DFT results

Sb6C5Se5 in Cm by DFT (LDA) => formation energy 0.8 eV per atom
trigonal Mn2SSe in #156 by rSCAN (remark: not the ground state) => mean atomic volume 24 A^3/atom
tetragonal Ni4AgAuSn2 in #123, -0.75% biaxial strain in the (001) plane by MACE-MPA-0 (machine-learned potential) => mean atomic volume 15 A^3/atom
orthorhombic In2GaSb3 in #44, -4.5% uniaxial strain along [010] by DFT-r2SCAN => lattice parameter a 4.544 Å, b-axis lattice constant 12.99 Å, c-axis length 6.559 Å, volumetric mass density 5.702 g/cc, mean nearest-neighbour distance 2.697 Å, shortest In nearest-neighbour distance 2.802 Å
Sc3GaAlN5 in I4mm, +1.5% biaxial strain in the (001) plane by WC => calculated direct band gap 0.297 eV
NaInH4 in R-3m by rev-vdW-DF2 => formation energy 0.2 eV per atom
tsumgallite (GaHO2) by DFT-PBE => formation energy -1.6 eV per atom [expt.: formation enthalpy -1.827 eV/atom (powder, from solubility measurements and heat-capacity entropy)]
tetragonal SnC3 in #115, -0.8% uniaxial strain along [001] by DFT-PBE => mean atomic volume 10 A^3/atom
tetragonal lutetium orthoniobate (LuNbO4) in #115, at 12 GPa by DFT-PBEsol (remark: doubtful) => lattice parameter a 3.475 Å, c-axis length 5.098 Å, mean nearest-neighbour distance 2.051 Å, average of the 4 shortest interatomic distances from the Lu site 2.102 Å
ZrO2 in P42/nmc by DFT-PBEsol => CBM effective mass 0.76 m₀
BiSbTe3, 2D sheet by DFT-PBEsol => CBM depth below vacuum 4.6 eV
cubic Pb2TiBiO6 in #225, at 4 GPa by DFT-PBEsol => mean atomic volume 14 A^3/atom
Mn3Ni9Ga4 in P4/mmm by DFT-PBE => largest atomic spin magnetic moment 3.390 μB
cubic Li3Cu in #221 by WC+SOC => density of states within about 0.2 eV of the Fermi energy 0.369 states/eV per atom
orthorhombic SnSi5Ge6 in #25, -1% uniaxial strain along [100] by GFN1-xTB (tight binding) => energy difference ΔE with respect to the unstrained lattice 0.719 meV atom⁻¹, uniaxial stress (tension positive) -0.985 GPa
orthorhombic BaCaHf2O6 in #38 by DFT-PBEsol => formation energy -3.5 eV per atom
orthorhombic SnSi3Ge4 in #38, -1.2% uniaxial strain along [010] by DFT-HSE06 => calculated energy gap 0.7 eV
monoclinic Ge3Si5C4 in #6 by DFT-PBE => lattice parameter a 4.915 Å, b-axis lattice constant 2.982 Å, c-axis length 11.30 Å, volumetric mass density 4.079 g/cc, mean nearest-neighbour distance 1.939 Å, ∠(a, c) of the conventional cell 92.77 deg
BaSrRuO4 in I4mm, -1% biaxial strain in the (001) plane by DFT-PBEsol => mean atomic volume 14 A^3/atom
ScGa3O6 in Cm by DFT-PBEsol (remark: doubtful) => volumetric mass density 5.490 g/cc, lattice parameter a 11.14 Å, c-axis length 6.469 Å, ∠(a, c) of the conventional cell 105.8 deg
In2PAs in P3m1 by DFT-PBEsol => formation energy -0.2 eV per atom
cubic Mo4GaSe8, -0.8% biaxial strain in the (001) plane by PET-OMat-S (machine-learned potential) => energy difference ΔE with respect to the unstrained lattice 1.207 meV atom⁻¹, average in-plane stress (tensile positive) -1.167 GPa
orthorhombic GeTeSe4 in #65, at 3 GPa by DFT-PBEsol (remark: doubtful: the cell's symmetry or starting geometry may have kept it from a lower structure) => lattice parameter a 8.376 Å, b-axis lattice constant 8.552 Å, c-axis length 4.193 Å, mean nearest-neighbour distance 2.579 Å, shortest Ge nearest-neighbour distance 2.545 Å, longest Ge bond length in the first coordination shell 2.567 Å
monoclinic Cd4S2SeTe in #12 by DFT (LDA) => mean atomic volume 21 A^3/atom
hexagonal InGaS2 in #187, +1.5% uniaxial strain along [0001] by PBE+D3(BJ) => mean atomic volume 24 A^3/atom
orthorhombic Si2GeO6 in #21, -1% uniaxial strain along [100] by DFT-PBEsol => lattice parameter a 5.091 Å, b-axis lattice constant 9.061 Å, c-axis length 5.701 Å, volumetric mass density 2.838 g/cc, mean nearest-neighbour distance 1.629 Å, shortest Si nearest-neighbour distance 1.612 Å
monoclinic ZrTi2Mo2N5 in #12, -2% biaxial strain in the (001) plane by DFT-PBE => mean atomic volume 10 A^3/atom
PbZnSeTe in P3m1, on the lattice of PbCdSeTe by DFT-PBEsol => harmonic mean of the directional hole effective masses 0.533 m₀
InAl2GaSe6, 2D sheet, +1.2% biaxial strain in its plane by PBE+D3(BJ) => harmonic mean of the directional hole effective masses 0.539 m₀
Mg2Pt in P6222 by DFT-PBEsol => density of states within about 0.4 eV of the Fermi energy 0.348 states/eV per atom
trigonal BeZnS2 in #156 by DFT-PBEsol => harmonic mean of the directional hole effective masses 0.548 m₀, shear modulus (VRH average) 44.38 GPa, polycrystalline Young's modulus (Hill) 113.5 GPa, elastic constant C11 141.9 GPa, elastic constant C12 56.75 GPa
MnBr2 in C2/m by LDA (VWN) => largest atomic spin magnetic moment 4.370 μB [expt.: MnBr2 (trigonal, P-3m1): ordered moment 5 μB (for Mn, 1.35 K)]